compound  space group  system  method  remark  result  expt.
Ga2SnTe  I-42d, #122  -  r2SCANh  -  V/N 29.7 Å³/atom  -
LiNbO3-type ZnSnO3  R3c, #161  Si at an interstitial site  a hydrogen-like model (on r2SCAN's band mass)  a hydrogen-like estimate  ionization energy of the deepest defect level, measured from the nearer band edge 0.22 eV  -
Cu2HgGeTeSe3  Cm, #8  -  hybrid DFT (HSE06)  -  formation energy -0.32 eV per atom  -
BaEr2NiO5  Immm, #71  -  r2SCAN+U  -  formation energy -3.18 eV per atom  -
Nb4AlC3 MAX phase  -  (0001) surface  the study of adsorption in the RPA (on RPBE's orbitals and structures)  -  ΔE_RPA(top − best non-top site) for CO 0.36 eV  -
melilite-type Nd2Be2GeO7  -  (111) surface  DFT (r2SCAN)  -  surface energy γ 1.58 J m-2  -
BaAl(BO3)F2  P-62c, #190  -  r2SCAN+rVV10  -  V/N 11.9 Å³/atom  BaAl(BO3)F2 (P63/m): volume 12.12 Å³/atom (diffraction)
Nb2Se  P4/nmm, #129  -  r2SCAN+rVV10  -  ρ 7.71 g/cm^3; energy above the convex hull of competing phases 7 meV/atom; cohesive energy per atom 6.04 eV per atom; total DOS at the Fermi energy 0.61 per eV per atom  -
Ti7MoN8  Fm-3m  (100) surface  PET-MAD, on structures that it relaxed and DFT didn't  on the TiN side of (100), with the saddle 0.10 eV below the gas  activation energy for dissociative chemisorption of H2O(g) (ML potential energies and geometries) 0.00 eV  -
LiVN2  Pna21, #33  -  a fit to the RPA's screening (on r2SCAN's bands)  -  inverse screening length 1.31 Å⁻¹  -
WBe12  I4/mmm, #139  (101) surface  DFT (r2SCAN)  on the first side of (101), next to Be and W  H2 dissociated-state energy with the fragments next to each other (r2SCAN meta-GGA) -1.31 eV  -
La2PdSb2  P63mc, #186  -  r2SCAN+rVV10  -  magnetization M 0.00 Bohr magnetons per atom  -
Ag2SnTe2Se  Cmc21, #36  Pd at an interstitial site  r2SCAN+rVV10, against HSE06's band edges  -  donor transition level below the conduction band minimum 0.52 eV; ionization energy of the deepest defect level, measured from the nearer band edge 0.02 eV  -
Ni5ZrO4(BO3)2  Pnma  -  DFT (r2SCAN)  -  formation energy -1.99 eV per atom  -
BaLu2ZnO5  Pnma, #62  -  hybrid DFT (HSE06)  -  theoretical electronic band gap 4.65 eV  -
LiZnPS4  I-4  -  DFT (r2SCAN)  -  formation energy -0.79 eV per atom  -